Within r2SCAN, Cs2V5O13 (I4mm) is found to have a ΔE_f of -2.57 eV/atom.

triclinic BaGa2SiSe6 (P1) was studied in HSE06, where its ΔE_f equals -1.03 eV/atom.

GaAl3N4 (Pm) was studied in r2SCAN, where its bulk elastic modulus equals 207 GPa.

Within r2SCAN, orthorhombic Ce2Ru2Pb (Cmmm) is found to have a theoretical density of 10.19 g/cm³, an energy relative to competing phases of 22 meV atom⁻¹, an atomization energy per atom of 5.17 eV/atom and a DOS at the Fermi level of 0.70 per eV per atom.

CaB2C2 (I4/mcm) was studied in HSE06, where its atomic volume equals 10.6 Å³ per atom.

rhombohedral BaZn(CO3)2 (R3) was studied in HSE06, where its calculated VBM–CBM gap equals 5.69 eV.

Within r2SCAN, orthorhombic Fe2CoAl (Immm) is found to have a ΔE_f of -0.24 eV/atom.

a (101)-oriented orthorhombic Co3Ga2Sb2 surface (Immm) was studied in r2SCAN, where its workfunction equals 4.38 eV.

orthorhombic CuInTeS (I212121) was studied in HSE06, where its calculated minimum direct band gap equals 0.81 eV and its calculated energy gap including spin-orbit interaction equals 0.68 eV.

cubic La2Rh6B (Fm-3m) was studied in PBEsol+DMFT at 600 K with a fixed double counting, where its proportion of states on the magnetic ions at the poorer edge of the DMFT band gap, defined as 0 if the gap is absent or set by a broad band equals 0.00 %.

Within r²SCAN+U, monoclinic Ba3Cr2O8 (C2) is found to have a maximum on-site magnetic moment of 0.77 Bohr magnetons, a μ_0M of 0.11 T and a lowest energy among non-FM spin configurations, referenced to FM of 1 meV per magnetic atom.

Within diffusion Monte Carlo on cohesion (with LDA's fixed nodes), monoclinic Sr3P14 (P21/c) is found to have a diffusion Monte Carlo cohesive energy of 3.58 eV/atom.

Within derived from diffusion Monte Carlo on cohesion (with LDA's fixed nodes) and from the RPA on formation and cohesion (on r²SCAN's orbitals), monoclinic NaSrPS4 (P21/m) is found to have an amount by which the random phase approximation underestimates the cohesive energy of 0.10 eV/atom.

Within r2SCAN, a (100)-oriented tetragonal Li2SrSiSe4 surface (I-42m) is found to have a surface energy of 0.41 J/m2.

RbAlF4 (P4/mbm) was studied in r2SCAN, where its atomic volume equals 13.7 Å³ per atom. In experiments on RbAlF4 (P4/mbm), the volume is 13.74 Å³/atom (diffraction).

orthorhombic Sc3P2 (Pnma) was studied in r2SCAN (remark: the magnetic order is undecided), where its maximum on-site magnetic moment equals 0.18 Bohr magnetons, its μ_0M equals 0.11 T, its absolute value of the spin polarization at E_F equals 14 % and its lowest energy among non-FM spin configurations, referenced to FM equals 2 meV per magnetic atom.

Within r2SCAN, rhombohedral CdAlSbTe (R3m) is found to have a ΔE_f of -0.22 eV/atom.

ceria (CeO2) (Fm-3m) was studied in HSE06, where its calculated minimum direct band gap equals 3.67 eV. In the lab, CeO2 (Fm-3m) shows a smallest direct gap of 3.37 eV (fluorite, powder, diffuse reflectance).

Within r2SCAN, Hf5Ga3 (I4/mcm) is found to have a theoretical density of 11.75 g/cm³, an energy relative to competing phases of 68 meV atom⁻¹, an atomization energy per atom of 5.49 eV/atom and a DOS at the Fermi level of 0.58 per eV per atom.

Within r²SCAN+U+rVV10, orthorhombic Ca2Cu2O5 (Pna21) is found to have a ΔE_f of -1.87 eV/atom.

tetragonal Zn4O3S (I-42m) was studied in r2SCAN, where its atomic volume equals 13.5 Å³ per atom.

hexagonal In2Nb3S6 (P-62m) was studied in PBEsol+DMFT at 600 K with a fixed double counting, where its proportion of states on the magnetic ions at the poorer edge of the DMFT band gap, defined as 0 if the gap is absent or set by a broad band equals 0.00 %.

Ruddlesden–Popper Ba3Zr2O7 was studied in HSE06, where its calculated minimum direct band gap equals 4.87 eV, its theoretical density equals 6.13 g/cm³ and its energy relative to competing phases equals -1 meV atom⁻¹.

tetragonal FeNi8 (I4/mmm) was studied in r2SCAN, where its theoretical density equals 9.13 g/cm³, its energy relative to competing phases equals -3 meV atom⁻¹, its atomization energy per atom equals 4.71 eV/atom and its DOS at the Fermi level equals 0.64 per eV per atom.